First-principles data

formula & space group & experimental value & theory & volume [A^3/atom] \\
\hline
Ge$_2$Te$_3$ & P$\bar{3}$1m, trigonal & - & r2SCAN+rVV10 & 29.6 \\
Sr$_4$ON$_2$ & I4/mmm, tetragonal & - & DFT (r2SCAN) & 21.6 \\
GaAlSb$_2$ & I$\bar{4}$2d, tetragonal & - & DFT (r2SCAN) & 29.1 \\
CoCuGa$_2$Ge & P3m1, trigonal & - & DFT (r2SCAN) & 14.1 \\
Tl$_{11}$AgSr$_{12}$Br$_{24}$Cl$_{12}$ & Imm2, orthorhombic & - & r2SCAN+rVV10 & 32.9 \\
GaCH$_3$Te & P312, trigonal & - & r2SCAN+rVV10 & 15.9 \\
CsMg$_2$Rh$_8$Ge$_2$As$_3$ & P4/mmm, tetragonal & - & DFT (r2SCAN) & 17.5 \\
TlPrS$_2$ & R$\bar{3}$m, rhombohedral & - & r2SCAN+rVV10 & 28.1 \\
Ti8ON7 & Fm-3m & - & DFT (r2SCAN) & 9.5 \\
HgZnGa$_3$As$_3$Se$_2$ & Cm, monoclinic & - & DFT (r2SCAN) & 23.9 \\
MoO3 & I41/a & MoO3 (Pnma): volume 12.69 Å³/atom (diffraction) & DFT (r2SCAN) & 15.2 \\
Cs4Sc3O6 & P-31m & - & DFT (r2SCAN) & 24.8 \\